Simulation summary

With PBE+D3(BJ), we obtain for L10 AuAg (space group P4/mmm) (-3% uniaxial strain along [100]) (remark: doubtful) a strain energy per atom of 7.599 meV per atom. With PBEsol, we obtain for D022 NbAl3 (+0.75% shear strain between [110] and [001]) a lowest zone-centre optic mode frequency (negative when imaginary) of 173.9 1/cm. Calculations on Mo2Fe2N (space group P4/mmm) with LDA yield a density of states N(E) averaged over approximately E_F ± 0.2 eV of 0.948 states/eV per atom, a spin polarization around the Fermi energy of 27.47 % and a highest spin moment of any atom of 0.684 Bohr magnetons. With PBE, we obtain for a sheet of NbPtS4 (+2.4% biaxial strain in its plane) a work function of 5.48 eV. With PBE, we obtain for AgCu2In (space group F-43m) a density of states N(E) averaged over approximately E_F ± 0.2 eV of 0.277 states/eV per atom and a mean Fermi speed of 12.61 10⁵ m/s. Calculations on YSc2InN4 (space group I-4m2) with PBEsol yield a volume of 12.3 Å³ per atom. Calculations on Mo3ReS8 (space group P-6m2) (at 1.5 GPa) with PBE+D3(BJ) yield a ΔV/V of -2.578 %. Calculations on Mg2CdPAs (space group P3m1) (+1.2% biaxial strain in the (0001) plane) with RPBE+D3 yield a calculated smallest valence-to-conduction band gap at the same k-point of 0.610 eV. Calculations on TiAl2 (space group P-3m1) with EAM (force field) yield a volume of 17.3 Å³ per atom. Experiment gives TiAl2 (Cmmm) a volume of 16.09 Å³/atom (diffraction). With PBE+U, we obtain for Eu2Co2In (space group P4/mbm) a net magnetization of 2.39 μB per atom. With PBEsol, we obtain for zinc blende BP (space group F-43m) (+3% biaxial strain in the (001) plane, other dimensions held) a mean distance to the closest neighbouring atom of 1.997 Å, a minimum distance from B to its nearest neighbors of 1.997 Å and a d_max from B to its first coordination shell of 1.997 Å. Calculations on Mg3PAs (space group Pmm2) (+1.5% biaxial strain in the (010) plane) with PBEsol (remark: doubtful) yield a low-frequency dielectric constant of 13.7.